Calculated properties

| Compound | Space group | System | Method | Remark | Result | lab value |
|---|---|---|---|---|---|---|
| Br₂ClRb₃ | P3̄m1 | - | r2SCAN meta-GGA | - | lowest optical phonon at the zone centre (negative if imaginary) 48.70 cm⁻¹ | - |
| Ge₂Pt₃ | P3̄m1 | in the Rh₃Ge₂ lattice | GAM | - | density of states within about 0.2 eV of the Fermi level 0.629 states/eV per atom | - |
| GaTe | R3̄m | - | r2SCAN+D3(BJ) | - | lowest optical phonon at the zone centre (negative if imaginary) 48.73 cm⁻¹ | - |
| Au₈TaW | Cmmm | - | r2SCAN+SOC | - | volume 17.1 Å³ per atom | - |
| ordered Mg₀.₅Zn₀.₅Y | Fm3̄m | - | HSE06 hybrid DFT | - | formation energy -0.23 eV per atom | - |
| HfMoPtZr | P4mm | - | TPSS | - | density of states within about 0.2 eV of the Fermi level 0.680 states/eV per atom; mean Fermi velocity 3.828 10⁵ m/s | - |
| ordered MgS₀.₂₅Te₀.₇₅ | Cm | - | HSE06 hybrid DFT | - | formation energy -1.14 eV per atom | - |
| Al₄Nb₂Sc | I4/mmm | in the ScW₂Al₄ lattice | MS2 | - | density of states within about 0.2 eV of the Fermi level 0.431 states/eV per atom | - |
| OSc₃Y | Pm3̄m | at 0.5 GPa | PET-OMat-S (machine-learned potential) | - | lowest optical phonon at the zone centre (negative if imaginary) 168.6 cm⁻¹ | - |
| tetragonal C₂Y | I4/mmm | - | rev-vdW-DF2 | - | volume 13.8 Å³ per atom | volume 13.95 Å³/atom (diffraction) |
| Nb3Co | Pm-3n | - | r2SCAN meta-GGA | - | density 8.679 g/cm³; mean distance to the nearest neighbour 2.602 Å; lattice constant a 5.055 Å; mean distance from the Co site to its 12 nearest neighbours 2.826 Å | - |
| Al₃Ge₂Sc₃Zn | P6̄2m | - | PET-OMAD-S (machine-learned potential) | - | volume 17.3 Å³ per atom | - |
| Pb4CGe3 | P-4m2 | -1.5% biaxial strain in the (001) plane | vdW-DF3-opt2 | - | density of states within about 0.2 eV of the Fermi level 0.247 states/eV per atom; energy relative to the unstrained cell 2.214 meV/atom; mean in-plane stress, positive in tension -0.850 GPa | - |
| AsBa₄Mg₂Sb₃ | Cm | - | HSE12s+SOC | - | theoretical band gap 1.00 eV | - |
| SiGe3 | R3m | - | PET-MAD-S 1.6 (machine-learned potential) | - | volume 22.1 Å³ per atom | - |
| Mg₂O₇Ta₂ | Fd3̄m | - | SevenNet-l3i5 (machine-learned potential) | - | shear modulus (Hill average) 82.67 GPa; Young's modulus (Hill average) 209.3 GPa; elastic constant C11 269.4 GPa; elastic constant C12 89.15 GPa; elastic constant C44 78.05 GPa; Poisson's ratio (Hill average) 0.266 | - |
| Au₇Ni | Fm3̄m | - | PET-OMat-S (machine-learned potential) | - | formation energy 0.05 eV per atom | - |
| AgAlS₂ | P3m1 | under biaxial strain of -1.6% in the (112̄0) plane | r2SCAN meta-GGA | - | volume 17.9 Å³ per atom | unstrained AgAlS2 (P3m1): volume 18.14 Å³/atom (diffraction) |
| NbRh₂W₃ | Fmm2 | - | PET-MAD-S 1.6 (machine-learned potential) | without LO-TO splitting | highest zone-center phonon frequency 335 cm⁻¹ | - |
| GePdPt₂ | Fmmm | - | PBEsol+DMFT | - | largest lasting moment of a d shell in the paramagnet 0.000 μB; largest instantaneous moment of a d shell 0.758 μB; mass enhancement of the quasiparticles 1.012 | - |
| As₃Sc₆Se₂Te | C2/m | - | r2SCAN meta-GGA | - | lowest optical phonon at the zone centre (negative if imaginary) 96.52 cm⁻¹ | - |
| SSeTe₂Zn₄ | I4̄2m | - | MACE-MPA-0 (machine-learned potential) | - | elastic constant C44 30.69 GPa; highest zone-centre vibration of the computed cell 253.0 cm⁻¹; Poisson's ratio (Hill average) 0.306; longitudinal speed of sound in a polycrystal 4.021 km/s; transverse speed of sound in a polycrystal 2.127 km/s; elastic Debye temperature 239.6 K | - |
| Al₂N₃Sc | Immm | - | r2SCANh | - | theoretical smallest direct gap 3.461 eV | - |
| FK₂O₂Ru | P3̄m1 | - | r2SCAN meta-GGA | without LO-TO splitting | highest zone-center phonon frequency 449 cm⁻¹ | - |